Calculated properties

Within r2SCAN meta-GGA, trigonal Be5ZnO6 (space group No. 157) is found to have a volumetric mass density of 3.786 g cm⁻³, a mean nearest-neighbour distance of 1.664 Å, a cell parameter a of 4.824 Å, a cell parameter along the c axis of 4.493 Å, an average distance d_avg from Be to the 4 nearest atoms of 1.659 Å and an average distance d_avg from Zn to the 4 nearest atoms of 1.940 Å.

TaIrGe (space group F-43m) (+2% biaxial strain in the (110) plane, other dimensions held) was studied in r2SCAN meta-GGA, where its static dielectric constant κ equals 25.

Within WC, tetragonal K4NaAg3O4 (space group No. 121) is found to have an atomic volume of 17 Å^3/atom.

tetragonal Ta4Nb4NiPd3 (space group No. 107) (at 6 GPa) was studied in HSE06 hybrid DFT, where its atomic volume equals 16 Å^3/atom.

Within r2SCAN meta-GGA, orthorhombic V9Ti2Re (space group No. 65) (+2% biaxial strain in the (010) plane) is found to have an atomic volume of 14 Å^3/atom.

monoclinic Fr6H2BrCl3 (space group No. 8) (-1.5% biaxial strain in the (100) plane) was studied in PET-MAD-S 1.6 (machine-learned potential), where its atomic volume equals 40 Å^3/atom.

monoclinic ScAl3GeO8 (space group No. 8) was studied in r2SCAN meta-GGA, where its static dielectric constant κ equals 10.

In experiments on unstrained MoSe2 (3-layer polytype, R3m), a = 3.292, c = 19.392 Å (powder). In experiments on unstrained MoSe2 (P63/mmc), the density is 6.9 g/cm³. Within r2SCAN+D3(BJ), 3R-molybdenum diselenide (-0.8% uniaxial strain along [0001]) is found to have a cell parameter a of 3.307 Å, a cell parameter along the c axis of 19.30 Å, a volumetric mass density of 6.920 g cm⁻³, a mean nearest-neighbour distance of 2.526 Å, a shortest bond length from Se to its first coordination sphere of 2.526 Å and a longest Se bond length in the first coordination shell of 2.527 Å.

Within r2SCAN meta-GGA, Na2YScSe2S2 (space group P2/m) is found to have a static dielectric constant κ of 15.

trigonal cadmium nitride (Cd3N2) (space group No. 164) (on the lattice of Ca3N2) was studied in r2SCAN meta-GGA, where its mean nearest-neighbour distance equals 2.413 Å and its average first-shell bond length around the Cd site equals 2.528 Å.

Within rVV10, trigonal Mo3S2Se2Te2 (space group No. 156) is found to have an E_f of -0.4 eV/atom.

orthorhombic Rb3K3Hg3Te2Se (space group No. 44) was studied in PBEsol+D3(BJ), where its ΔE_mix vs. F-43m RbKHgTe and F-43m RbKHgSe equals -4.016 meV/atom.

orthorhombic Zr4C3N (space group No. 65) was studied in MACE-MPA-0 (machine-learned potential), where its E_f equals -1.1 eV/atom.

orthorhombic LaLuCo2Si2 (space group No. 74) (+2.4% uniaxial strain along [100]) was studied in r2SCAN meta-GGA (remark: doubtful: two programs disagree under PBEsol), where its cell parameter along the c axis equals 14.70 Å and its ⟨ε⊥⟩ equals -0.783 %.

Within DFT (PBEsol), orthorhombic HfZr2O (space group No. 65) is found to have an atomic volume of 17 Å^3/atom.

Ba2TiPdO6 (space group Fm-3m) (on the lattice of Ba2ZrPdO6) was studied in rSCAN, where its calculated band-gap energy equals 0.6 eV.

cubic HfRuIrIn (space group No. 216) was studied in r2SCAN+rVV10, where its electronic DOS in a window of about ±0.2 eV centered on the Fermi energy equals 0.108 states/eV per atom.

Within r2SCAN meta-GGA, B2NP (space group P3m1) (at 16 GPa) is found to have an atomic volume of 8 Å^3/atom.

tetragonal NaCd2AlS4 (space group No. 121) was studied in r2SCAN meta-GGA, where its static dielectric constant κ equals 8.

CuPN2 (space group I-42d) (+1.5% uniaxial strain along [110]) was studied in PET-OMat-S (machine-learned potential), where its energy relative to the unstrained structure equals 1.463 meV/atom and its σ (uniaxial, tension positive) equals 3.233 GPa.

Within optB88-vdW, SrCaMgAsP (space group Cmc21) is found to have an E_f of -1.3 eV/atom.

tetragonal BaSr3Ni4Si4 (space group No. 107) (at 4 GPa) was studied in DFT (PBEsol), where its electronic DOS in a window of about ±0.4 eV centered on the Fermi energy equals 0.695 states/eV per atom.

Within PBEsol on HSE06 bands + SOC, tetragonal RbKCa2Sb2 (space group No. 99) is found to have a μn (directional avg., T = 300 K) of 81.28 cm²/(V s), an electron mobility (⊥ c, 300 K) of 85.49 cm²/(V s) and a c-axis electron mobility at room temperature of 72.88 cm²/(V s).

Within DFT (PBEsol), orthorhombic Hf2ZrN (space group No. 65) (-1.2% uniaxial strain along [010]) is found to have a calculated band-gap energy of 0.0 eV.

Within r2SCAN+SOC, rhombohedral Lu2OSeF2 (space group No. 166) (+2% biaxial strain in the (11-20) plane) is found to have an atomic volume of 15 Å^3/atom.

trigonal WSSe (space group No. 156) was studied in r2SCAN+D3(BJ), where its atomic volume equals 19 Å^3/atom.

AlAsO4 (space group F-43m) was studied in DFT (PBEsol) (remark: without LO-TO splitting), where its highest optical phonon frequency at Γ equals 1075 1/cm.

Within r2SCAN meta-GGA, rhombohedral LaZnAsO (space group No. 166) is found to have a conduction-band effective mass of 0.22 m_0.

HfZrAuAg (space group P4mm) was studied in DFT (PBEsol), where its bulk modulus equals 139 GPa.

Zn3Se2Te (space group P3m1) was studied in Stillinger-Weber (force field) (remark: without LO-TO splitting), where its highest optical phonon frequency at Γ equals 325 1/cm.

Within DFT (PBEsol), rhombohedral MgCd4Te5 (space group No. 160) (+1.5% uniaxial strain along [1-100]) is found to have a calculated minimum direct energy gap of 0.809 eV.

cubic MgLa3N (space group No. 221) was studied in MACE-MPA-0 (machine-learned potential), where its longitudinal wave velocity of the polycrystalline aggregate equals 3.848 km/s, its transverse wave speed cT in a polycrystalline solid equals 2.127 km/s and its elastic Debye temperature θD equals 233.5 K.